DFT results

According to GW (G0W0@r²SCAN), antimony(III) fluoride [Ama2] (start: r²SCAN) has a calculated band gap of 7.52 eV. When it is measured, the optical gap is 4.3 eV (UV-vis-NIR absorption edge). According to HSE, Zn4P2Se [I-4m2] has a calculated band gap of 1.21 eV. According to HSE, beta-tellurium(VI) oxide has a calculated band gap of 3.01 eV. Measurements on it find a band gap of 3.25 eV (VF3-type rhombohedral (phase I, beta-TeO3), powder). At the HSE level, Sb3S4Cl [C2/m] shows a calculated band gap of 0.50 eV.